DFT results

Compound & Space group & System & Functional & Average volume per atom [Å³/atom] & lab value \\
\hline
Ir2Sn3Bi3 & R-3 & - & r²SCAN & 27 & - \\
V$_6$O$_{13}$ & Cm & - & r²SCAN & 12 & V6O13 (Pc): volume = 11.52 Å³/atom (95 K, diffraction) \\
Hg3Re2O8 & P-1 & no spin & r2SCAN+rVV10 & 18 & - \\
Rb$_2$AgCuF$_6$ & P4/mbm & - & r²SCAN & 15 & - \\